Simulation summary

Formula, Symmetry, observed, Method, Result
tetragonal SnGeO4, "I4_1md, tetragonal", -, PBEsol, density 6.518 g/cm3; average nearest-neighbor distance ⟨d_NN⟩ 1.914 Å; unit-cell parameter a 6.528 Å; c 6.106 Å; average distance between Sn and its 6 nearest neighbours 2.047 Å; average distance between Ge and its 6 nearest neighbours 1.930 Å
Si2N, P42/mnm, -, r2SCAN, density 1.698 g/cm3; average nearest-neighbor distance ⟨d_NN⟩ 1.620 Å; unit-cell parameter a 6.844 Å; c 2.931 Å; average distance from the Si site to its 3 nearest neighbors 2.494 Å
cubic Mg-Ru compound MgRu2, "Fd-3m, cubic", -, PBEsol, density 8.040 g/cm3; average nearest-neighbor distance ⟨d_NN⟩ 2.694 Å; unit-cell parameter a 7.206 Å; average distance from the Ru site to its 6 nearest neighbors 2.548 Å
CsO3Cl, R3m, "density 3.568 g/cm³, a = 6.424, c = 8.254 Å (298 K, X-ray diffraction)", r2SCAN, density 3.699 g/cm3; average nearest-neighbor distance ⟨d_NN⟩ 1.838 Å; unit-cell parameter a 6.416 Å; c 8.174 Å; average distance from the Cs site to its 9 nearest neighbors 3.259 Å